Simulation summary

HSE06 hybrid DFT run on MgBi2O6 (space group Cmmm) finished: calculated minimum direct band gap = 0.278 eV; vs experimental value: MgBi2O6 (P42/mnm): optical gap = 1.8 eV (diffuse reflectance)
B3LYP run on Cd4HgZnTe6 (space group P3m1), +2% uniaxial strain along [0001] finished: calculated minimum direct band gap = 1.302 eV
HSE06 hybrid DFT run on SnBrI (space group Pnma) finished: calculated minimum direct band gap = 3.069 eV
HSE06 hybrid DFT run on Ba4Zr3S10 (space group I4/mmm), +1.5% uniaxial strain along [110] finished: calculated minimum direct band gap = 1.539 eV, strain energy per atom = 1.578 meV per atom, axial stress under uniaxial loading (tensile positive) = 1.280 GPa
HSE06 hybrid DFT run on ordered In₀.₃₇₅Ga₀.₅Al₀.₁₂₅As (space group Pm) finished: calculated minimum direct band gap = 0.699 eV, median photon energy of the optical transitions = 4.442 eV
HSE06+D3 run on nitrogen (space group C222₁) finished: calculated minimum direct band gap = 9.729 eV, median photon energy of the optical transitions = 13.99 eV; vs experimental value: N2 (Pa-3): optical gap = 8.5 eV (film, 6 K, VUV absorption)
PBE0 run on FeBa₂H₆ (space group Fm3̄m) finished: calculated minimum direct band gap = 3.934 eV, median photon energy of the optical transitions = 9.745 eV
DFT-LDA run on Zr₃PbBa₂O₉ (space group C2), +3.6% biaxial strain in the (100) plane finished: calculated minimum direct band gap = 3.392 eV